First-principles data

When Ta2V2CN (P3m1) (on the lattice of Ta2Nb2CN) is calculated with SOGGA, the calculated band gap is 0.00 eV. We ran DFT-HSE06 on rhombohedral NaRhTe2 (R3m) and found that its calculated band gap is 0.62 eV. When triclinic Ti2SSe3 (P-1) is calculated with rev-vdW-DF2, the formation energy is -1.25 eV per atom. When orthorhombic NbRh5 (Cmmm) (+1.2% (001) biaxial strain) is calculated with DFT-HSE06, the volume is 14.2 Å³ per atom. We ran SevenNet-l3i5 (machine-learned potential) on tetragonal B4PAsSb2 (I-42m) (+3% (001) biaxial strain) and found that its energy relative to the unstrained cell is 17.60 meV/atom and its mean in-plane stress, positive in tension is 6.083 GPa. We ran DFT-HSE06 on orthorhombic CsNa4Cl5 (Immm) and found that its calculated band gap is 5.91 eV. When tetragonal Bi2O2Se (I4/mmm) (uniaxial [100] strain of -0.5%) is calculated with AM05, the volume is 18.3 Å³ per atom. As measured, unstrained Bi2O2Se (I4/mmm) has a volume of 18.49 Å³/atom (diffraction). When tetragonal CaMgZn2Al (I-4m2) is calculated with PET-MAD-S 1.6 (machine-learned potential), the volume is 20.5 Å³ per atom. We ran CHGNet 0.3.0 (machine-learned potential) on tetragonal ZrGeO4 (I41/a) (+3% (001) biaxial strain) and found that its volume is 11.2 Å³ per atom. In the lab, unstrained ZrGeO4 (I41/a) shows a volume of 10.41 Å³/atom (diffraction). We ran DFT-r2SCAN on orthorhombic Cd5BeS4Se2 (Pmm2) and found that its volume is 24.3 Å³ per atom. When rhombohedral CdPbTe2 (R3m) is calculated with GW (G0W0 from r²SCAN), the calculated band gap is 1.23 eV. We ran MACE-MPA-0 (machine-learned potential) on rhombohedral MgHgZn2S4 (R3m) and found that its volume is 22.6 Å³ per atom.